Simulation summary

Q: What does r2SCAN0 give for ScCl3 (R-3)?
A: The calculated band gap is 6.43 eV.

Q: What does HSE06 hybrid DFT give for monoclinic KClO3 (P21/m)?
A: The calculated smallest direct band-gap energy E_g,dir is 7.36 eV.
Experiment gives it a band gap of 8.0 eV (reflection and photoemission yield spectra).